[revPBE+D3(BJ)] InS, 2D slab, parallel bilayer, S-on-In stacking: electron affinity χ = 4.60 eV
[PBE+D3(BJ)] ordered ZrS0.5Se1.5 in P3m1, No. 156: elastic tensor component C44 = 14.36 GPa, isotropic Poisson ratio (VRH) = 0.211
[PBEsol] TaNb5C3N3 in P-62m, No. 189, 2/2 SL: cell volume per atom = 10.7 Å3/atom
[SevenNet-0 (machine-learned potential)] cubic perovskite LaScO3 in Pm-3m, No. 221: cell volume per atom = 13.6 Å3/atom; vs experimental value: LaScO3 (Pnma): volume 13.31 Å³/atom (diffraction)
[PET-OMat-S (machine-learned potential)] AlGaAsSb in Pm, 1 + 1 superlattice: bulk modulus K = 53 GPa
[LAK] ZrTiN2 in P4/mmm, 1 + 1 superlattice: N(E) within ~0.4 eV of EF = 0.437 states/eV per atom
[LDA] CdSiSeTe2, sheet (remark: doubtful): WF = 4.85 eV
[optB88-vdW] HfMoCN in P3m1, No. 156, 3/3 SL: N(E) within ~0.4 eV of EF = 0.589 states/eV per atom
[PET-MAD-S 1.6 (machine-learned potential)] HfSTe, 2D slab (remark: doubtful: it includes the strain energy of another functional's geometry): enthalpy of formation = -1.37 eV/atom
[PET-OMat-S (machine-learned potential)] VNbN2 in P-6m2, No. 187: cell volume per atom = 9.9 Å3/atom
[PBEsol] K4Cl2IBr in P2/m, No. 10, 1/1 SL (remark: doubtful): harmonic mean of the directional hole effective masses = 1.220 m₀
[HSE06@PBE] MoTe2, 2D slab (remark: doubtful: the step to a band edge, which was taken from another method's bands, may not hold here): VBM depth below vacuum = 4.97 eV
[SevenNet-l3i5 (machine-learned potential)] MgZnSn2Se4 in Pm, No. 6, 2/2 SL: cell volume per atom = 28.7 Å3/atom
[PBEsol] Ti2TaNbCu2Ru2 in Pmmm, No. 47, 1/1 SL: enthalpy of formation = -0.20 eV/atom
[HSE06@PBE] GaS, sheet: calculated electronic band gap = 3.33 eV
[r2SCAN] LiSc in P4/mmm, No. 123, 1/1 SL: density ρ = 1.933 g/cm^3, average nearest-neighbour interatomic distance = 3.005 Å, unit-cell parameter a = 3.005 Å, lattice constant c = 4.937 Å, mean interatomic distance between lithium and its 12 nearest neighbouring atoms = 3.173 Å, mean interatomic distance between scandium and its 12 nearest neighbouring atoms = 3.173 Å
[PET-MAD-S 1.6 (machine-learned potential)] Zr2TaTiSi4 in Pm, 2 + 2 superlattice: cell volume per atom = 16.2 Å3/atom
[HSE06] Janus SnSSe in P3m1: calculated electronic band gap = 1.47 eV; vs experimental value: SnSSe (alloy, P-3m1): band gap 1.59 eV (nanostructure, diffuse reflectance)
[PBEsol] ordered InAs0.5Sb0.5 in P-4m2, No. 115: cell volume per atom = 31.4 Å3/atom
[PBE] GaZnSb in F-43m, No. 216: N(E) within ~0.4 eV of EF = 0.288 states/eV per atom
[PBE] LuZr in P-6m2, No. 187, 3/3 SL: density ρ = 8.516 g/cm^3, average nearest-neighbour interatomic distance = 3.231 Å, unit-cell parameter a = 3.359 Å, lattice constant c = 15.94 Å, mean interatomic distance between lutetium and its 12 nearest neighbouring atoms = 3.370 Å, mean interatomic distance between zirconium and its 12 nearest neighbouring atoms = 3.278 Å
[r2SCAN+rVV10] TiMoS4 in P-6m2: calculated electronic band gap = 0.00 eV
[HSE06] WSeTe, 2D slab, parallel bilayer, Te-on-W stacking: calculated electronic band gap = 1.15 eV
[PBE] ordered PbSe0.5S0.5 in P4/nmm, No. 129, 4/4 SL: density ρ = 7.621 g/cm^3, average nearest-neighbour interatomic distance = 3.016 Å, unit-cell parameter a = 4.323 Å, lattice constant c = 24.50 Å, mean interatomic distance between sulfur and its 6 nearest neighbouring atoms = 3.038 Å, mean interatomic distance between selenium and its 6 nearest neighbouring atoms = 3.080 Å
[PBEsol] In4AlGaAs4Sb2 in P3m1, No. 156, 2/2 SL: enthalpy of formation = -0.17 eV/atom
[PBE] LuYO3 in P3m1, No. 156: harmonic mean of the directional hole effective masses = 0.838 m₀, Γ-point frequency of the computational cell's topmost phonon branch = 502.2 cm^-1
[PET-MAD-S 1.6 (machine-learned potential)] Ti2WMoSi4 in Pmm2, No. 25: enthalpy of formation = -0.30 eV/atom
[MACE-MPA-0 (machine-learned potential)] TaNb2C3 in Cm, No. 8: modulus of rigidity (Hill average) = 84.05 GPa, E_VRH = 231.8 GPa, Γ-point frequency of the computational cell's topmost phonon branch = 495.3 cm^-1
[PBE] MgVAs2 in P6_3/mmc, No. 194: cell volume per atom = 18.2 Å3/atom
[PBEsol] ordered Sr0.5Ca0.5H2 in P4/mmm, No. 123, 1/1 SL: cell volume per atom = 14.5 Å3/atom
[PBEsol] YHO2 in P2_1/m, No. 11: enthalpy of formation = -2.75 eV/atom
[PBE] ZrSnHf2O8 in Cmmm, No. 65, 1/1 SL: harmonic mean of the directional hole effective masses = 1.882 m₀